Simulation summary

CuMg2As2O8 (P-1) by DFT (r2SCAN) → ρ_calc 4.169 g/cm^3, nearest-neighbor distance averaged over all atoms 1.748 Å, lattice constant a 5.060 Å, unit-cell parameter b 5.334 Å, c lattice constant 6.620 Å, Mg-site bond length averaged over the 5 nearest neighbours 2.040 Å
tetragonal Ti₃NbMoAl (I4/mmm) by DFT (r2SCAN) → ρ_calc 6.025 g/cm^3, nearest-neighbor distance averaged over all atoms 2.746 Å, lattice constant a 4.623 Å, c lattice constant 18.54 Å, Nb-site bond length averaged over the 14 nearest neighbours 2.957 Å
trigonal ZrVSe₃Te (P3m1) by r2SCAN+rVV10 → ρ_calc 5.684 g/cm^3, nearest-neighbor distance averaged over all atoms 2.633 Å, lattice constant a 3.692 Å, c lattice constant 12.54 Å, V-site bond length averaged over the 6 nearest neighbours 2.638 Å
NbNi3 (Pm-3n) by DFT (r2SCAN) → ρ_calc 9.085 g/cm^3, nearest-neighbor distance averaged over all atoms 2.376 Å, lattice constant a 4.616 Å, Nb-site bond length averaged over the 12 nearest neighbours 2.580 Å
TaNiPtZn (F222) by DFT (r2SCAN) → ρ_calc 14.56 g/cm^3, nearest-neighbor distance averaged over all atoms 2.672 Å, Ni–neighbour distance averaged over the 12 closest atoms 2.733 Å
hcp gold, started as hcp by DFT (r2SCAN) → ρ_calc 18.62 g/cm^3, nearest-neighbor distance averaged over all atoms 2.885 Å, lattice constant a 2.885 Å, c lattice constant 4.872 Å, shortest Au nearest-neighbor distance 2.885 Å [experiment: a = 2.9, c = 4.88 Å (diffraction); Au (fcc, Fm-3m): density 19.32 g/cm³ (273 K)]
PbSi2Ge2 (Cm) by DFT (r2SCAN) → ρ_calc 5.511 g/cm^3, nearest-neighbor distance averaged over all atoms 2.452 Å, lattice constant a 13.65 Å, unit-cell parameter b 4.093 Å, c lattice constant 10.07 Å, conventional-cell β 119.0 deg
orthorhombic calcium peroxide (Cmcm) by DFT-PBEsol → ρ_calc 2.870 g/cm^3, nearest-neighbor distance averaged over all atoms 1.784 Å, lattice constant a 4.500 Å, unit-cell parameter b 8.152 Å, c lattice constant 4.547 Å, Ca-site bond length averaged over the 8 nearest neighbours 2.384 Å [experiment: CaO2 (I4/mmm): density 3.23 g/cm³]